{"compound": "WCoPtNi", "space_group": "Pmmm", "system": "on the lattice of FeCoPtNi", "method": "optB88-vdW", "magnetization M [μ_B/atom]": 0.00}
{"compound": "CsGaO2", "space_group": "P4/mmm", "method": "rev-vdW-DF2", "formation energy [eV per atom]": -1.38}
{"compound": "rhombohedral LaOF", "space_group": "R-3m, no. 166", "method": "PBEsol", "static dielectric constant": 14.4}
{"compound": "Cu2SnS3", "space_group": "Cm, no. 8", "system": "under uniaxial strain of +1% in the [100] direction", "method": "r2SCAN", "largest S–ligand distance in the first coordination shell [angstrom]": 2.524, "average lateral strain [%]": -0.370}
{"compound": "MoSeTe", "space_group": "P6_3mc, no. 186", "method": "rev-vdW-DF2", "V/N [Å³/atom]": 22.8}
{"compound": "bcc Sb", "measured": "Sb (R-3m): volume 29.99 Å³/atom (78 K, diffraction)", "method": "LDA", "V/N [Å³/atom]": 26.0}
{"compound": "half-Heusler TiNiSi", "measured": "TiNiSi (Pnma): volume 13.19 Å³/atom (diffraction)", "method": "PBE", "V/N [Å³/atom]": 14.5}
{"compound": "CdMgTe2", "space_group": "P3m1", "method": "RPBE", "V/N [Å³/atom]": 36.8}
{"compound": "MgZn4S3Se2", "space_group": "R3m, no. 160", "method": "rSCAN", "remark": "doubtful: it includes the strain energy of another functional's geometry", "formation energy [eV per atom]": -1.05}
{"compound": "PbSc2B2S7", "space_group": "R32, no. 155", "method": "vdW-DF-cx", "hole effective mass (harmonic mean over directions) [m₀]": 1.341}
{"compound": "SrCd2P2", "space_group": "P-3m1, no. 164", "measured": "band gap 1.29 eV (a direct gap, at 298 K, by photoluminescence, on a powder)", "method": "HSE03", "calculated direct band gap [eV]": 1.292}
{"compound": "NbMo", "space_group": "R-3m, no. 166", "method": "LAK", "V/N [Å³/atom]": 18.0}
{"compound": "InSe", "system": "sheet, +1% in-plane biaxial strain", "method": "LDA", "calculated bandgap energy [eV]": 1.08}
{"compound": "In2GaYN4", "space_group": "Pm, no. 6", "system": "under uniaxial strain of -2% in the [001] direction", "method": "HSE06@PBE", "calculated direct band gap [eV]": 1.714}
{"compound": "CoSi", "space_group": "Fm-3m", "measured": "CoSi (P213): formation enthalpy -100 kJ/mol (298 K)", "method": "PBEsol", "formation energy [eV per atom]": 0.05}
{"compound": "trirutile Ta2VO6", "system": "NM calculation", "method": "LDA (VWN)", "remark": "doubtful: it includes the strain energy of another functional's geometry", "energy difference E − EFM (reference initialized as FM) [meV per V atom]": 197.7}